Simulation summary

DFT (r2SCAN) gives silver subfluoride (Ag2F) (P-3m1) a volume of 14.8 Å3/atom. Experiment gives it a volume of 14.56 Å³/atom (diffraction).
DFT (r2SCAN) predicts that V2NbN3 (vanadium niobium nitride) (P-6) (+1.5% biaxial strain in the (0001) plane) has a ΔE vs. the undeformed cell of 9.260 meV per atom and an avg. in-plane stress (+ = tension) of 9.924 GPa.
PBE0 gives Ca3P2 (calcium phosphide) (P-3m1) (+2% uniaxial strain along [11-20], other dimensions held) a calculated band gap of 2.28 eV.
MACE-MPA-0 (machine-learned potential) predicts that CrNi2B3 (chromium nickel boride) (Amm2) (remark: without LO-TO splitting) has a highest phonon wavenumber at q = 0 (without LO–TO splitting) of 709 cm^-1.
DFT-PBE predicts that Sr2Co2Ge (strontium cobalt germanide) (Fdd2) has a volume of 22.0 Å3/atom.
DFT (r2SCAN) gives ZrMo3N4 (P2/m) a calculated band gap of 0.00 eV.
r²SCAN+rVV10 predicts that Ga2InBN4 (P3m1) has an electron effective mass of 0.19 m_e.
DFT (LDA) predicts that GaAl4As5 (gallium aluminum arsenide) (Imm2) (+0.5% uniaxial strain along [001]) (remark: without LO-TO splitting) has a highest phonon wavenumber at q = 0 (without LO–TO splitting) of 366 cm^-1.
PBEsol0 gives YScAl2N4 (yttrium scandium aluminum nitride) (Pmm2) a calculated E_g^dir of 2.677 eV.
PET-OMat-S (machine-learned potential) predicts that Ni9Ga3C (nickel gallium carbide) (P4/mmm) has an elastic stiffness constant C44 of 83.50 GPa.
PET-OMat-S (machine-learned potential) predicts that sinoite (Si2N2O) (+2% uniaxial strain along [100]) has a lowest optical phonon frequency at Γ (imaginary shown as negative) of 177.1 cm^-1.
r²SCAN+rVV10 predicts that W2As3 (C2/m) (+1.6% uniaxial strain along [100], other dimensions held) has a N(E) within ~0.2 eV of E_F of 0.351 states/eV per atom.
DFT (r2SCAN) predicts that V4GaTe8 (vanadium gallium telluride) (F-43m) has a total magnetic moment per atom of 0.54 Bohr magnetons per atom.
LDA (VWN) gives Mn2CuZn intermetallic (P4/mmm) (remark: not the ground state) a total magnetic moment per atom of 1.63 Bohr magnetons per atom.
GLLB-SC gives Ga5AlP6 (gallium aluminum phosphide) (C222) (+2.4% biaxial strain in the (001) plane, other dimensions held) a calculated band gap of 2.39 eV.
AM05 predicts that α-quartz SiO2 (P3221) (remark: doubtful: it includes the strain energy of another functional's geometry) has an E_form of -2.64 eV per atom. Measurements on SiO2 (P3221) find a formation enthalpy of -910.9 kJ/mol (low quartz (α-quartz), 298 K).
DFT-PBE gives GaSb (gallium antimonide) (+2% uniaxial strain along [110]) (remark: without LO-TO splitting) a highest phonon wavenumber at q = 0 (without LO–TO splitting) of 209 cm^-1. Experiment gives unstrained GaSb (zinc blende, F-43m) a highest zone-centre phonon of 225.6 cm⁻¹ (Raman scattering).
MACE-MPA-0+D3(BJ) (machine-learned potential) predicts that Sr2HfSnO6 (strontium hafnium tin oxide) (I4/m) has an E_form of -3.09 eV per atom.
WC gives half-Heusler TmNiSb (remark: doubtful: the run may have ended in a false, metastable or unconverged electronic or spin state) a total magnetic moment per atom of 0.57 Bohr magnetons per atom.
hybrid DFT (HSE06) gives CsLiSnN2 (cesium lithium tin nitride) (P-4m2) a calculated E_g^dir of 1.854 eV.
PBE+D3(BJ) gives AlB2N3 (P-6m2) (remark: doubtful) a volume of 10.5 Å3/atom.
PBE+D3(BJ) predicts that Na2CuF4 (sodium copper fluoride) (P2_1/c) (remark: doubtful) has a reciprocal of the direction-averaged inverse hole effective mass of 7.001 m_e.
DFT-PBEsol predicts that LaLuAl2O6 (lanthanum lutetium aluminum oxide) (I-42m) (+1.2% biaxial strain in the (100) plane) has a volume of 10.5 Å3/atom.
PET-MAD-S 1.6 (machine-learned potential) predicts that Mg5STe4 (I4/mmm) (remark: without LO-TO splitting) has a highest phonon wavenumber at q = 0 (without LO–TO splitting) of 346 cm^-1.
DFT (r2SCAN) predicts that Y2TiCrO7 (Cmc21) has a maximum site-projected spin moment of 2.050 μB.
DFT-PBEsol predicts that Ag3Sn intermetallic (I4/mmm) has a volume of 18.2 Å3/atom. Experimentally, Ag3Sn (Pmmn) has a volume of 18.49 Å³/atom (diffraction).
DFT-PBE gives BaFe4Cu5Sn4 intermetallic (I4/mcm) a maximum site-projected spin moment of 2.540 μB.
DFT (r2SCAN) predicts that InAl2P3 (indium aluminum phosphide) (P3m1) has a lowest optical phonon frequency at Γ (imaginary shown as negative) of 68.83 cm^-1 and an ε_∞ (isotropic average) of 7.946.
DFT-PBEsol gives RuB4 (ruthenium boride) (Pnnm) (+2.4% uniaxial strain along [100]) a calculated band gap of 0.00 eV.
DFT (r2SCAN) predicts that Sc5InN6 (scandium indium nitride) (P4/mmm) has a compression modulus of 202 GPa.
WC gives TiVC2 (titanium vanadium carbide) (P4/mmm) a N(E) within ~0.2 eV of E_F of 0.418 states/eV per atom and a ⟨v_F⟩ of 4.350 10⁵ m/s.
PW91 predicts that Mn3Ir intermetallic (P6_3/mmc) has a volume of 11.7 Å3/atom.